crystal & space group & system & measured & functional & result \\
\hline
orthorhombic TaTiW$_{2}$ & Pmmm & - & - & r2SCAN & V/N 16.5 Å^3/atom \\
tetragonal bismuth oxychloride & P4/nmm & - & volume = 18.59 Å³/atom (diffraction) & LDA & V/N 17.7 Å^3/atom \\
MgZn3O4 & P3m1 & - & - & PBEsol & formation energy -1.77 eV atom⁻¹ \\
Hf3TiSe8 & - & sheet, -0.5% uniaxial strain in its plane, at right angles to a shortest lattice vector & - & rev-vdW-DF2 & conduction band minimum below the vacuum level 5.38 eV \\